ZnReO3 (R-3) by DFT (r2SCAN) -> formation energy -1.5 eV/atom
Au2Al (Fm-3m) by HSE12s -> volume 18 Å³/atom
Zr4Nb4Sn3Ge (Amm2) by PET-OMat-S (machine-learned potential) -> volume 21 Å³/atom
ZnAg (R-3m) by hybrid DFT (HSE06) -> density of states within about 0.2 eV of the Fermi level 0.239 states/eV per atom, mean Fermi velocity 13.76 10⁵ m/s
In2Ga2N3Sb (Amm2) by PBEsol+D3(BJ) -> theoretical band gap 0.0 eV
CaPtO3 (Cmcm) by DFT (PBEsol) -> lowest optical phonon at the zone centre (negative if imaginary) 103.9 cm⁻¹, mean lattice thermal conductivity at 300 K 24.73 W/(m K), mean lattice thermal conductivity at 300 K with a single isotope of each element 25.14 W/(m K)
ceria (CeO2) (Fm-3m), +1.5% biaxial strain in the (111) plane by PET-OMat-S+D3(BJ) (machine-learned potential) (remark: without LO-TO splitting) -> highest zone-center phonon 420 cm-1 [lab value: unstrained CeO2 (fluorite, Fm-3m): highest zone-centre phonon = 465 cm⁻¹]
SrMoO4 (I4_1/amd) by hybrid DFT (HSE06) -> theoretical smallest direct gap 5.434 eV